Cs$_{4}$BeGa$_{3}$Ti$_{3}$O$_{12}$(AsO$_{4}$) (space group P2$_{1}$, #4) by DFT-HSE06 => calculated band gap 5.6 eV
K2SiO3 (space group Cmce) by DFT-HSE06 => calculated band gap 6.1 eV
GaS (space group R-3m) by DFT-HSE06 => calculated band gap 2.4 eV; vs measured: GaS (3-layer polytype, R-3m): band gap = 2.55 eV (film, room-temperature photoluminescence)
Tl$_{4}$MoO$_{5}$ (space group I$\bar{4}$, #82), start: r²SCAN by GW (G0W0 from r2SCAN) => calculated band gap 3.3 eV
TlAl3(BO3)4 (space group R32) by G0W0 with spin-orbit coupling => calculated band gap 4.3 eV
Ba3Cd2As2S2 (space group R-3m) by DFT-HSE06 => calculated band gap 1.4 eV
CsGaSb4 (cesium gallium antimonide) (space group Pnma) by DFT-HSE06 => calculated band gap 0.9 eV
Cs$_{3}$Al$_{2}$SbTe$_{3}$ (space group C2, #5) by HSE06+D3 => calculated band gap 2.1 eV
LaTiSbO$_{6}$ (space group P2/m, #10) by DFT-r2SCAN => calculated band gap 3.1 eV
Sr$_{2}$YSe$_{3}$ (space group I4/mmm, #139) by r2SCAN+rVV10 => calculated band gap 0.0 eV
Cd$_{2}$I$_{2}$BrCl (space group Cmc2$_{1}$, #36) by DFT-HSE06 => calculated band gap 3.1 eV
Rb$_{2}$PtSnSe$_{4}$ (space group I4/mcm, #140) by DFT-HSE06 => calculated band gap 2.4 eV
Zn3MoN4 (space group Pmn21) by DFT-HSE06 => calculated band gap 3.3 eV
Na$_{3}$LiW$_{2}$Mo$_{4}$Se$_{8}$ (space group P$\bar{1}$, #2) by DFT-HSE06 => calculated band gap 1.8 eV
ZnAl$_{2}$GeN$_{4}$ (space group P$\bar{4}$2m, #111) by DFT-HSE06 => calculated band gap 3.9 eV
Bi$_{2}$Mg$_{6}$O$_{9}$ (space group P$\bar{3}$, #147) by DFT-HSE06 => calculated band gap 3.7 eV